formula & space group & theory & equilibrium volume predicted by a machine-learned interatomic potential [A^3/atom] & formation energy ΔE$_{f}$ with structures relaxed and evaluated by a machine-learned interatomic potential [eV atom⁻¹] & MLIP energy above competing phases (MLIP-relaxed structures) [meV per atom] & experiment \\
\hline
Zr$_{3}$N$_{4}$ & C2/m, no. 12 & the learned potential PET-MAD, at its own relaxed structure and not DFT's & 12.24 & -1.803 & 21 & Zr3N4 (I-43d): volume = 10.94 Å³/atom (diffraction) \\
Sr$_{2}$SiS$_{4}$ & P2$_{1}$/m, no. 11 & the learned potential PET-MAD, at its own relaxed structure and not DFT's & 24.55 & -1.824 & -55 & - \\